Calculated properties

crystal	symmetry	system	measured	method	remark	result
MgSc2Fe	P4/mmm	-2% biaxial strain in the (001) plane	-	revTPSS	doubtful	density of states N(E) averaged over approximately EF ± 0.2 eV 0.424 states/eV per atom; ⟨vF⟩ 3.423 10⁵ m/s
zinc indium oxide (Zn6InO8)	Fm-3m, No. 225	-	-	r2SCAN meta-GGA	-	volume per atom 14.0 Å3/atom
Cs3RuO4	I4/mmm	-	-	SCAN	-	total magnetic moment per atom 0.12 μB/atom
RhPt3Cu2Al3 intermetallic	Pmm2, No. 25	-	-	DFT (PBEsol)	-	density of states N(E) averaged over approximately EF ± 0.2 eV 0.435 states/eV per atom
scheelite-type PbWO4	I4_1/a, No. 88	under uniaxial strain of -0.5% in the [001] direction	-	HSE06 hybrid DFT	-	mean transverse strain ε_trans 0.157 %
Zr4S2Se5Te	P3m1, No. 156	biaxially strained by -1.5% in the (0001) plane, cell otherwise fixed	-	r2SCAN+D3(BJ)	-	density of states N(E) averaged over approximately EF ± 0.4 eV 0.178 states/eV per atom; energy relative to the unstrained structure 5.039 meV/atom; average of the two in-plane principal stresses (tension taken as positive) -2.067 GPa
LiH3O2	C2/m, No. 12	+0.75% (001) biaxial strain	-	DFT-LDA	-	energy relative to the unstrained structure 0.153 meV/atom; average of the two in-plane principal stresses (tension taken as positive) 0.518 GPa
ordered GaTe0.5Se0.5	P-3m1, No. 164	at 4 GPa	GaTe0.5Se0.5 (alloy, monoclinic, C2/m): band gap = 1.8 eV (nanostructure, photoluminescence)	GW (G0W0@r2SCAN)	-	computed lowest direct bandgap 1.320 eV